Computed values

| Crystal | Symmetry | Case | lab value | Theory | Remark | Volume per atom [Å³/atom] |
|---|---|---|---|---|---|---|
| delta-AuSn | P63/mmc | -1% biaxial strain in the (0001) plane | unstrained AuSn (P63/mmc): volume 22.35 Å³/atom (diffraction) | PBEsol+D3(BJ) | - | 21 |
| MoW9Ta2 | P-3m1 | -1.6% biaxial strain in the (11-20) plane | - | PET-OMAD-S (machine-learned potential) | - | 16 |
| Al2CuNi | P4/mmm | +1% biaxial strain in the (001) plane | - | DFT-LDA | - | 12 |
| Zn2SbNi3O8 | R-3m | - | - | HSE06 hybrid DFT | not the ground state | 11 |